First-principles data

| Formula | Symmetry | System | Functional | Remark | Result | experimental value |
|---|---|---|---|---|---|---|
| hafnium molybdenum nitride (HfMoN2) | P-6m2 | (11-20) surface plane, film 4.5 angstroms in thickness | vdW-DF-C09 | - | density of states within about 0.2 eV of the Fermi level 0.548 states/eV per atom | - |
| indium antimonide (InSb) | - | (110)-cut slab, ca. 9 Å thick, outermost antimony exchanged for phosphorus | PBEsol | - | ionization energy 4.9 eV | - |
| cadmium zinc tungsten oxide (CdZnW2O8) | P2 | - | PBE | - | bulk modulus 105 GPa | - |
| HfTiZr2Si4O16 | C2 | - | r2SCAN | - | volume 10 Å³ per atom | - |
| B20 MnSi (001) | - | film 4.5 angstroms in thickness | BLYP | doubtful: it includes the strain energy of another functional's geometry | surface energy 1.4 J/m² | - |
| NaYS2 | R-3m | (11-20) surface, 6.0 Å film | BLYP | - | electron affinity 2.5 eV | - |
| delta-WN (11-20) | - | film 7.1 angstroms in thickness | PBEsol | - | mean distance to the nearest neighbour 2.123 Å; distance between the film's outermost nuclei 5.551 Å; shortest distance between two atoms 2.086 Å | - |
| Sc2O3 | C2/m | (100) surface, 5.6 Å film | HSE06 | - | calculated band gap 5.5 eV | bulk Sc2O3 (bixbyite, Ia-3): band gap = 6.3 eV |
| w-BN | P63mc | (10-10) surface, 6.6 Å film | HSE06 | - | ionization energy 6.5 eV | - |
| rock-salt InP | - | In_P[0], calculated in a cell of 32 atoms | r2SCAN | - | density of states within about 0.4 eV of the Fermi level 0.330 states/eV per atom | - |
| alpha-quartz BeF2 | P3121 | Ga substituting for Be, 1 in 9 | PBE | - | lattice constant a 4.989 Å; lattice constant c 5.230 Å; mean distance from the doped site to its 4 nearest neighbours 1.979 Å | - |
| palladium nickel boride (PdNiB) | Pmn21 | (100) surface plane, film 7.7 angstroms in thickness | PBE | - | density of states within about 0.2 eV of the Fermi level 0.516 states/eV per atom | - |
| Ge3Si3N8 | Imm2 | V_Si[0] (4-fold site), 28-atom supercell, elemental reference states | MACE-MPA-0 (machine-learned potential) | - | formation energy 8.0 eV | - |
| orthorhombic CuS | - | - | PET-OMat-S (machine-learned potential) | - | volume 17 Å³ per atom | volume = 16.71 Å³/atom (8 K, diffraction) |
| manganese sulfide (MnS2) | P-1 | two-dimensional structure, 2-layer | r2SCAN+D3(BJ) | - | ionization energy 5.9 eV | - |
| intermetallic MoAl5 | C2/c | Pb_Al (next to 10 Al and 2 Mo), on 1 of 30 sublattice sites | r2SCAN+SOC | - | density of states within about 0.4 eV of the Fermi level 0.272 states/eV per atom | - |